Computed values

According to revPBE, a two-dimensional crystal of TlGaTe₂ (+1.5% in-plane uniaxial strain perpendicular to the shortest lattice vector, other dimensions fixed) (remark: doubtful) has an electron affinity (EA) of 3.97 eV.
At the r²SCAN level, ordered In₀.₅Ga₀.₅As (space group P3m1) shows a density of 5.423 g/cm^3, an average nearest-neighbor distance of 2.506 Å, a length of lattice vector a of 4.151 Å, a lattice parameter c of 6.862 Å and a ⟨d_NN⟩ (As site, 4-fold coordination) of 2.554 Å.
According to LDA, tetragonal CaTiO₃ perovskite has a mean atomic volume of 10.8 Å³/atom. Measurements on it find a volume of 11.76 Å³/atom (298 K, diffraction).
At the PBE level, YNi₄Zn₄Al₄ (space group I4/mmm) shows a mean atomic volume of 14.2 Å³/atom.
At the PBE level, a two-dimensional crystal of TiSSe (remark: doubtful) shows a WF of 5.45 eV.
According to PBEsol, LaAgO₂ (space group R-3m) (at p = 10 GPa) has a volumetric change of -7.921 %.
At the PBE level, BaSrNb₂O₆ (space group P4/mmm) (using the BaSrRu₂O₆ cell parameters) (remark: doubtful) shows a density of states N(E) averaged over approximately E_F ± 0.2 eV of 0.242 states/eV per atom.
According to revPBE, Sr₃Hf₂SnO₉ (space group P-3m1) has a calculated E_gap of 3.78 eV.